Simulation summary

HSE06 run on ordered Cs₀.₅Rb₀.₅VH₃ (space group P-6m2) finished: formation energy = -0.5 eV/atom
PBE run on C15 TiFe2 (space group Fd-3m) finished: volume = 13 Å³/atom; vs observed: TiFe2 (P63/mmc): volume 13.00 Å³/atom (diffraction)